We ran PET-OMat-S (machine-learned potential) on trigonal Al8Zr3La (space group P3m1, no. 156) and found that its average volume per atom is 19.0 Å^3/atom.

We ran r2SCAN on rhombohedral CsIO3 (space group R3m, no. 160) and found that its average volume per atom is 20.6 Å^3/atom. As measured, it has a volume of 20.37 Å³/atom (296 K, diffraction).

When SrSi4O9 (space group P-6c2) is calculated with SevenNet-0 (machine-learned potential), the average volume per atom is 12.3 Å^3/atom.

When monoclinic CuAuRb2Te2 (space group C2/m, no. 12) is calculated with PET-OMAD-S (machine-learned potential), the lowest optical phonon frequency at Γ (imaginary shown as negative) is 16.17 cm-1.

When MnAu7 (space group I4/mmm) (on the lattice of MnPt7) is calculated with PBEsol, the magnetization M is 0.00 μ_B/atom.

When SiGeO4 (space group P1) (+0.5% biaxial strain in the (100) plane) is calculated with PBEsol, the lowest optical phonon frequency at Γ (imaginary shown as negative) is 61.01 cm-1, the average high-frequency dielectric constant is 2.784 and the directionally averaged long-wavelength refractive index is 1.668.

When triclinic In2ZnS2TeSe (space group P1, no. 1) is calculated with r2SCAN, the average volume per atom is 27.6 Å^3/atom.

When trigonal In4N3As (space group P3m1, no. 156) (-3.6% axial strain in the [0001] direction) is calculated with PET-OMat-S (machine-learned potential) (remark: without LO-TO splitting), the highest optical phonon frequency at Γ is 519 cm-1.